Calculated properties

PET-OMat-S (machine-learned potential) gives In$_{2}$Ag$_{7}$ [P$\bar{3}$m1, trigonal] a mean atomic volume of 19 Å^3/atom. DFT-r2SCAN gives ScF$_{3}$ (scandium fluoride) [P6$_{3}$/mmc, hexagonal] a mean atomic volume of 10 Å^3/atom. In the lab, ScF3 (Pm-3m) shows a volume of 16.15 Å³/atom (300 K, diffraction). DFT-r2SCAN gives TaVGe [Imma] (-2.4% uniaxial strain along [100]) a mean atomic volume of 15 Å^3/atom. DFT-r2SCAN gives CoMn$_{2}$Si$_{3}$ [Cmmm, orthorhombic] (+4.5% uniaxial strain along [100]) a mean atomic volume of 14 Å^3/atom. HSEsol gives USb$_{2}$ (uranium diantimonide) [P4/nmm, tetragonal] a mean atomic volume of 27 Å^3/atom. As measured, it has a volume of 26.59 Å³/atom (diffraction). DFT-PBEsol predicts that L12-ordered PtFe$_{3}$ (+3% uniaxial strain along [110]) has a mean atomic volume of 13 Å^3/atom. In experiments on unstrained PtFe3 (Pm-3m), the volume is 12.97 Å³/atom (diffraction). r2SCAN+D4 predicts that CO$_{2}$ (carbon dioxide) [P4$_{2}$/mnm, tetragonal] has a mean atomic volume of 14 Å^3/atom. In experiments on CO2 (Pa-3), the volume is 14.82 Å³/atom (150 K, diffraction). PET-MAD-S 1.6 (machine-learned potential) predicts that Sc2Hg3Sb4 [P-43m] has a mean atomic volume of 32 Å^3/atom. MACE-MPA-0 (machine-learned potential) predicts that hexagonal NiMnSi (at 6 GPa) has a mean atomic volume of 11 Å^3/atom. GFN1-xTB (tight binding) gives InGa4N5 [Cm] (at 3 GPa) a mean atomic volume of 13 Å^3/atom. DFT-r2SCAN predicts that ScBi$_{2}$TiO$_{6}$ [R3, rhombohedral] has a mean atomic volume of 13 Å^3/atom. DFT-PBEsol gives Pd$_{2}$Ag$_{3}$Ti$_{3}$ [R$\bar{3}$m, rhombohedral] a mean atomic volume of 16 Å^3/atom. DFT-PBEsol predicts that W$_{7}$Ti [P4/mmm, tetragonal] has a mean atomic volume of 16 Å^3/atom. PET-OMat-S (machine-learned potential) predicts that Pb$_{2}$Au$_{2}$Ba [P2$_{1}$/m, monoclinic] has a mean atomic volume of 30 Å^3/atom. DFT-r2SCAN predicts that Al$_{2}$NiIr$_{2}$CrTi$_{2}$ [P$\bar{4}$m2, tetragonal] (remark: doubtful) has a mean atomic volume of 14 Å^3/atom. DFT-r2SCAN predicts that AgAlS$_{2}$ (silver aluminum sulfide) [Ama2, orthorhombic] has a mean atomic volume of 21 Å^3/atom. When AgAlS2 (P3m1) is measured, the volume is 18.14 Å³/atom (diffraction).